First-principles data

a free-standing (101) film of 10 cation layers cut from polar orthorhombic (Pca21) HfO2, polar axis c, bare | r2SCAN+rVV10 (remark: not checked against measurements; it may have no barrier to the lower form; only metastable) | distance between cation planes 1 and 2, counting from the positively polarised side: 1.813 Å | distance between cation planes 2 and 3, counting from the positively polarised side: 1.736 Å | distance between cation planes 3 and 4, counting from the positively polarised side: 1.751 Å | distance between cation planes 4 and 5, counting from the positively polarised side: 1.885 Å | distance between cation planes 5 and 6, counting from the positively polarised side: 1.823 Å | distance between cation planes 6 and 7, counting from the positively polarised side: 1.820 Å
hexagonal PbTaSe2 (space group #187) | r2SCAN (remark: the lattice has imaginary phonons at 295 K in one or more functionals) | a: 3.470 Å | c-axis length: 9.414 Å [lab value: a = 3.45, c = 9.35 Å (alpha phase, hexagonal, X-ray diffraction)]
unimolecular decomposition of V(O)H2(g) to V(O)H(g) and H(g) | r2SCAN-D4//ωB97X-D3(BJ) (remark: not checked against measurements) | bond strength (BDE, 0 K): 2.58 eV
step in which adsorbed CH2C(CH)O and adsorbed O react to give adsorbed CH2C(C)O and adsorbed OH on Rh(111) | harmonic transition-state theory on r2SCAN+rVV10//rev-vdW-DF2 (remark: the same calculation in rev-vdW-DF2 missed its lab check on barriers; the slab's lower magnetic state isn't used) | log10(k_f/s⁻¹) at 200 °C, per site at unit coverages: -0.4 | log10(k_f/s⁻¹) at 300 °C, per site at unit coverages: 2.0 | log10(k_f/s⁻¹) at 400 °C, per site at unit coverages: 3.7 | log10 of the reverse rate constant in s⁻¹ at 300 °C, per site at unit coverages: 2.8
CHOH(ads) → HCO(ads) + H(ads) on the Mo(110) surface | harmonic transition-state theory on RPBE//rev-vdW-DF2 | lg(k_fwd/s⁻¹) at 200 °C: 7.8 | lg(k_fwd/s⁻¹) at 300 °C: 8.9 | lg(k_fwd/s⁻¹) at 400 °C: 9.6 | log10 of the reverse rate constant in s⁻¹ at 300 °C, per site at unit coverages: -3.9
HCl(a) → Cl(a) + H(a) dissociation step on the Si-terminated (112) facet of tetragonal MoSi2 | harmonic transition-state theory on optB88-vdW//rev-vdW-DF2 (remark: the same calculation in rev-vdW-DF2 missed its lab check on barriers) | lg(k_fwd/s⁻¹) at 200 °C: 9.8 | lg(k_fwd/s⁻¹) at 300 °C: 10.1 | lg(k_fwd/s⁻¹) at 400 °C: 10.4 | log10 of the reverse rate constant in s⁻¹ at 300 °C, per site at unit coverages: -4.3 | log10 of the reaction probability per gas-surface collision at 300 °C: -1.4
isolated V⁰–W⁰ atom pair, most stable electronic state found, E = 0 for the dissociated atoms | scalar-relativistic PBE0 (remark: not checked against measurements) | potential energy of interaction with the atoms 0.7 Å apart: 650.0 eV | potential energy of interaction with the atoms 0.8 Å apart: 365.7 eV | potential energy of interaction with the atoms 0.9 Å apart: 209.2 eV
dissociation of an isolated GaHBr molecule into GaH and Br⁻ upon capture of a free electron | ωB97M-V//ωB97X-D3(BJ) (remark: not checked against measurements) | E_th (thermochemical, 0 K): -1.00 eV
amorphous Ta2O5 with 4.7 OH/nm², reaction C6H6N* + H2O → aniline + OH* at a full inhibitor layer of aniline (bound by aniline + OH* → C6H6N* + H2O; 3.9 per nm²), surface cell area 1.27 nm², p = 10 Pa | transition-state theory on r2SCAN+rVV10 (remark: this method missed its lab check on layers' densities and losses; one patch of a glass that a learned potential made; the slab has a lower form) | log10 k in s⁻¹ for the product desorption step at 250 °C: 6.3 | log10 of the reactive sticking coefficient at 250 °C: -0.9
gas-phase reaction e + Hf(NCO)4 → NCO⁺ + Hf(NCO)3 + 2e | B2GP-PLYP-D3(BJ)//ωB97X-D3(BJ) (remark: not checked against measurements) | E_th (thermochemical, 0 K): 17.44 eV
amorphous InGaZnO_x (In/Ga/Zn molar ratio 2/2/1), Zn atom (bonded to 4 O; 2.84 Å from the defect) at interstitial H (charge +1; as a hydroxyl; nearest metals Ga at 2.5 Å, In at 2.7 Å, Ga at 2.8 Å, Zn at 2.8 Å and In at 2.9 Å) | r2SCAN (remark: such values missed their lab check; a learned potential made the glass) | ⁶⁷Zn quadrupolar coupling constant C_Q: 13.4 MHz | EFG asymmetry parameter η: 0.56
cubic Al (space group #225), (111) cleavage with W replacing Al atoms at the fracture plane, W areal density 3.63 nm⁻², i.e. 1 per 4 in-plane primitive cells, uncharged cell, interlayer spacing 2.30 Å at the cut | r2SCAN (remark: this method missed its lab check) | change in relaxed work of separation per W atom (bulk-to-surface segregation energy, negative if embrittling): 0.55 eV | relaxed (W_sep − W_sep,pure)/W_sep,pure: 17.0 %